Computed values

Calculations on ZrFeSi (Pnma) with r²SCAN+rVV10 yield a magnetic moment per atom of 0.67 μB per atom.

With HSEsol, we obtain for cubic Cs16Ag7SrNd8Br48 (Fm-3m, No. 225) a density ρ of 4.47 g/cm3 and a decomposition energy (negative if stable) of 59 meV/atom.

With r2SCAN meta-GGA, we obtain for the (12-32) surface of rhombohedral La3BiO6 (R-3, No. 148) a specific surface energy of 0.73 J/m2.

Calculations on monoclinic Ti2VO4 (C2/c, No. 15) with r²SCAN+U yield a density ρ of 4.44 g/cm3 and a decomposition energy (negative if stable) of 54 meV/atom.

With r2SCAN meta-GGA, we obtain for Mg2GeSiP4 (I-4) a B0 of 75 GPa.

With HSE06 hybrid DFT, we obtain for Cd3ZnO4 (Pmn21) a calculated direct gap Eg^dir of 1.30 eV and a calculated band gap including spin-orbit coupling of 1.29 eV. Experiment gives Cd3ZnO4 (alloy, Fm-3m) an optical gap of 2.8 eV.

Calculations on YRuSi (P4/nmm) with r2SCAN meta-GGA yield a magnetic moment per atom of 0.00 μB per atom.

With r²SCAN+rVV10, we obtain for FeGe8As7Te20 (Cm) a magnetic moment per atom of 0.03 μB per atom.

With HSE06 hybrid DFT, we obtain for monoclinic Gd(SH)S (P21/m, No. 11) a calculated band gap Eg of 3.03 eV.

With r2SCAN meta-GGA, we obtain for the (1 0 1) surface of orthorhombic BaSc2S4 (Pnma, No. 62) a specific surface energy of 0.75 J/m2.

Calculations on rhombohedral InGeTe (R-3m, No. 166) with r²SCAN+rVV10 yield a volume of 31.1 Å3/atom.

With r²SCAN, against HSE06's band edges, we obtain for a Na_Sn center in orthorhombic Al4SnO7 (Pmn21, No. 31) an acceptor ionisation energy (EA − EV) of 0.88 eV and an ionization energy of the deepest defect level, measured from the nearer band edge of 0.88 eV.

Calculations on a B_i center in hexagonal SrLaGa4 (P6/mmm, No. 191) with r2SCAN meta-GGA yield a B binding energy (one added atom) of -1.78 eV, a ΔV on adding one B atom of 4.7 Å^3 and a change in total magnetization of the cell upon insertion of one B atom of 0.00 μ_B.

Calculations on the (2 0 -1) surface of monoclinic MoSb2 (C2/m, No. 12) with r2SCAN meta-GGA yield an E_ads(F) from r2SCAN of -0.34 eV.

With r²SCAN+U, we obtain for triclinic NiGe2Te2O12 (P-1, No. 2) an E_f of -1.14 eV/atom.

With r2SCAN meta-GGA, we obtain for the (1 0 0) surface of orthorhombic SrAg2Ga (Pnma, No. 62) a specific surface energy of 0.81 J/m2.